Calculated properties

Formula; Space group; System; Functional; Calculated bandgap energy [eV]; expt.
IrSi2Ti2; P4/mbm; -; TM; 0.00; -
TiSnSSe3; Cm; +1% biaxial strain in the (100) plane; r2SCAN; 0.00; -
AuCuIn2; P-6m2; -; BEEF-vdW; 0.00; -
PSe2Sn2; R-3m; uniaxially strained by +1.6% along [11-20], zero transverse strain; MS0; 0.00; -
ordered Hf0.25Zr0.25Ti1.5Mn; I4/mmm; P = 20 GPa; HSE06; 0.00; -
MgRhSc2; P4/mmm; in the unit cell of MgSc2Co; mBEEF; 0.00; -
COS; R3m; P = 2 GPa; rVV10; 4.12; -
Ge3Y; Cmcm; P = 4 GPa; PBEsol; 0.00; -
rock-salt HfN; Fm-3m; +1.2% uniaxial strain along [111]; HSE06; 0.00; unstrained HfN (Fm-3m): band gap = 0 eV (a metal, no gap)
Ca3Ag2Al; P4/mmm; -; WC; 0.00; -
Mg2Se5TeZn4; Cm; +2% (100) biaxial strain; GW (G0W0@r2SCAN); 2.42; -
Ru7W6; R-3m; -; HSE06; 0.00; -